| Compound | Symmetry | Case | Functional | Atomic volume [Å³ per atom] | experiment |
|---|---|---|---|---|---|
| chalcopyrite copper indium diselenide | - | 3 GPa | SevenNet-l3i5+D3(BJ) (machine-learned potential) | 23.4 | CuInSe2 (I-42d) at ambient pressure: volume = 24.29 Å³/atom (diffraction) |
| Mg5CuO6 | C2/m | - | MACE-MPA-0 (machine-learned potential) | 9.7 | - |
| WGeSi | C2/m | biaxially strained by +2.4% in the (010) plane | r²SCAN | 14.8 | - |
| rutile TiO2 | P42/mnm | at 4.5 GPa | GFN1-xTB (tight binding) | 9.0 | TiO2 (P42/mnm) at ambient pressure: volume = 10.38 Å³/atom (diffraction) |
| NbZrP | Pnma | - | SevenNet-l3i5 (machine-learned potential) | 17.7 | volume = 17.08 Å³/atom (diffraction) |
| Zr4WSi5 | R-3m | 4 GPa | r²SCAN | 18.3 | - |
| In2AsSb | C222 | [100] axis strained uniaxially by -1% | LDA | 23.9 | - |
| LuPtSn | P-62m | - | r²SCAN | 20.9 | - |
| AuInSn2 | P-3m1 | - | r2SCAN+SOC | 26.2 | - |
| AgNiAsCl | R3m | biaxially strained by -1.5% in the (0001) plane | PET-MAD-S 1.6 (machine-learned potential) | 17.7 | - |
| WCr2B3 | C2/m | - | PBE | 9.1 | - |
| K2TeOF4 | Cmcm | 4.5 GPa | PBEsol | 15.3 | K2TeOF4 (Cmcm) at ambient pressure: volume = 17.95 Å³/atom (diffraction) |
| Ni3Fe | C2/m | - | EAM (force field) | 11.1 | Ni3Fe (Pm-3m): volume = 11.14 Å³/atom (diffraction) |
| WReO6 | P4/mmm | biaxially strained by +0.75% in the (001) plane | SevenNet-0 (machine-learned potential) | 14.2 | - |
| Rb2PdI6 | Fm-3m | +3% uniaxial strain along [111] | PET-OMat-S (machine-learned potential) | 42.3 | unstrained Rb2PdI6 (Fm-3m): volume = 38.87 Å³/atom (diffraction) |
| As3Se2S | P-3m1 | at 10 GPa | PET-OMat-S (machine-learned potential) | 18.5 | - |
| In2GaAlO6 | R3 | [0001] axis strained uniaxially by +2% | PBEsol | 10.7 | - |
| zinc germanium nitride | P-6m2 | - | vdW-DF-cx | 13.0 | ZnGeN2 (Pna21): volume = 11.40 Å³/atom (diffraction) |
| rock-salt MgS | Fm-3m | - | PBE | 18.3 | volume = 17.61 Å³/atom (diffraction) |
| MgZnO2 | C2/m | - | r²SCAN | 9.5 | - |
| Pt3Au | Pm-3m | - | revPBE | 16.3 | - |
| YPb2TaO6 | P4/mmm | - | PET-OMat-S (machine-learned potential) | 15.0 | - |
| ScInN2 | P3m1 | biaxially strained by +3.6% in the (0001) plane | PBE | 15.5 | - |
| Ni5Cd4Ga | P4/m | - | PET-OMat-S (machine-learned potential) | 14.7 | - |